Simulation summary

| Compound | Symmetry | Theory | Theoretical band-gap energy [eV] | lab value |
|---|---|---|---|---|
| MnPd3O8 | P2/m, monoclinic | HSE06 hybrid DFT | 1.27 | - |
| ScSbTe3 | R3m | HSE06 hybrid DFT | 0.93 | - |
| magnesium hafnate | R3c, rhombohedral | r²SCAN0 | 8.18 | - |
| MgZn3S4 | P-43m, cubic | HSEsol | 3.50 | Zn0.75Mg0.25S (alloy, P63mc): band gap = 3.95 eV (film, 300 K, optical transmission) |